When Rb in Im-3m (+1.6% biaxial strain in the (001) plane, other dimensions held) is calculated with WC, the average DOS within approximately ±0.2 eV of the Fermi level is 0.895 states/eV per atom and the Fermi-surface average of vF is 7.350 10⁵ m/s. When AlB2-type TaB2 in P6/mmm (+3.6% shear strain between [1-100] and [0001]) is calculated with PBEsol+SOC, the average DOS within approximately ±0.2 eV of the Fermi level is 0.317 states/eV per atom and the Fermi-surface average of vF is 8.692 10⁵ m/s. When tetragonal C1 Hf1 N3 Ti3 in No. 99 is calculated with r²SCAN, the average DOS within approximately ±0.2 eV of the Fermi level is 0.349 states/eV per atom. When fluorite-type NiSi2 (at 8 GPa) is calculated with r²SCAN, the average DOS within approximately ±0.2 eV of the Fermi level is 0.259 states/eV per atom, the Fermi-surface average of vF is 6.453 10⁵ m/s, the Drude ħω_p (rms average over x, y and z) is 5.316 eV and the ρ × λ (directional average) is 13.99 10⁻¹⁶ Ω m². When NiSi2 (Fm-3m) at ambient pressure is measured, the plasma energy is 4.6 eV. When L10 AuCu in No. 123 (at 6 GPa) is calculated with PBEsol, the average DOS within approximately ±0.2 eV of the Fermi level is 0.301 states/eV per atom, the Fermi-surface average of vF is 10.65 10⁵ m/s, the shear modulus (VRH average) is 43.44 GPa, the Young's modulus (Voigt–Reuss–Hill average) is 121.6 GPa, the C11 is 246.1 GPa and the C12 is 176.1 GPa. Experimentally, AuCu (fcc, Fm-3m) at ambient pressure has a Young's modulus of 102.97 GPa (polycrystal). When rhombohedral Ni3 S2 Sn2 in No. 166 (in the unit cell of Rh3Sn2S2) is calculated with PBEsol, the average DOS within approximately ±0.2 eV of the Fermi level is 0.514 states/eV per atom. We ran AM05 on Cr3Si-type Mo3Al and found that its average DOS within approximately ±0.2 eV of the Fermi level is 0.428 states/eV per atom. We ran revTPSS on cubic Os1 Zr1 in No. 221 and found that its average DOS within approximately ±0.2 eV of the Fermi level is 0.200 states/eV per atom. When rock-salt LaS in Fm-3m (+1% biaxial strain in the (001) plane) is calculated with WC, the average DOS within approximately ±0.2 eV of the Fermi level is 0.572 states/eV per atom and the Fermi-surface average of vF is 6.909 10⁵ m/s. We ran PBEsol on CsCl-type SbIn and found that its average DOS within approximately ±0.2 eV of the Fermi level is 0.562 states/eV per atom, its Fermi-surface average of vF is 12.05 10⁵ m/s, its Drude ħω_p (rms average over x, y and z) is 9.836 eV and its ρ × λ (directional average) is 6.752 10⁻¹⁶ Ω m². When hexagonal Ge1 Sn1 in No. 186 is calculated with SCAN, the average DOS within approximately ±0.2 eV of the Fermi level is 0.029 states/eV per atom. When cubic Co2 Ge1 Li1 in No. 225 is calculated with PBEsol, the average DOS within approximately ±0.2 eV of the Fermi level is 0.586 states/eV per atom and the Fermi-surface average of vF is 3.774 10⁵ m/s. When tetragonal Cd1 Ti2 in No. 139 is calculated with LDA, the average DOS within approximately ±0.2 eV of the Fermi level is 0.637 states/eV per atom and the Fermi-surface average of vF is 2.957 10⁵ m/s. When RuNi in R-3m is calculated with PBE, the average DOS within approximately ±0.2 eV of the Fermi level is 1.290 states/eV per atom, the Fermi-surface average of vF is 3.768 10⁵ m/s, the Drude ħω_p (rms average over x, y and z) is 7.583 eV, the basal-plane Drude plasma energy ħω_p is 7.977 eV, the c-axis unscreened plasma energy is 6.726 eV and the ρ × λ (directional average) is 4.611 10⁻¹⁶ Ω m². We ran PW91 on Pt2Si in I4/mmm (+3% biaxial strain in the (001) plane) and found that its average DOS within approximately ±0.2 eV of the Fermi level is 0.472 states/eV per atom and its Fermi-surface average of vF is 5.975 10⁵ m/s. We ran PBE on Cu3Au-type PdCu3 (in the unit cell of AuCu3) and found that its average DOS within approximately ±0.2 eV of the Fermi level is 0.360 states/eV per atom.